{"compound": "B2 ruthenium aluminide", "space_group": "Pm-3m", "method": "DFT (r2SCAN)", "cell volume per atom [Å^3/atom]": 13.3, "experiment": "volume = 13.39 Å³/atom (diffraction)"}
{"compound": "NbVC", "space_group": "P2_1/m", "method": "SevenNet-0 (machine-learned potential)", "cell volume per atom [Å^3/atom]": 12.9}
{"compound": "ordered Mg0.5Cd0.5Cl2", "space_group": "C2/m", "method": "MACE-MPA-0+D3(BJ) (machine-learned potential)", "cell volume per atom [Å^3/atom]": 23.2}
{"compound": "C49-titanium disilicide", "method": "PET-OMat-S (machine-learned potential)", "cell volume per atom [Å^3/atom]": 14.4, "experiment": "TiSi2 (Fddd): volume = 14.14 Å³/atom (diffraction)"}
{"compound": "gray tin (tin)", "method": "DFT (r2SCAN)", "cell volume per atom [Å^3/atom]": 35.4, "experiment": "volume = 34.19 Å³/atom (diffraction)"}
{"compound": "Tl6TaNbSe8", "space_group": "P-43m", "method": "DFT (PBEsol)", "cell volume per atom [Å^3/atom]": 29.6}
{"compound": "InCu3O2", "space_group": "R-3m", "method": "MACE-MPA-0 (machine-learned potential)", "cell volume per atom [Å^3/atom]": 16.0}
{"compound": "GaNbO4", "space_group": "I-4m2", "method": "DFT (r2SCAN)", "cell volume per atom [Å^3/atom]": 12.1, "experiment": "GaNbO4 (C2): volume = 12.59 Å³/atom (diffraction)"}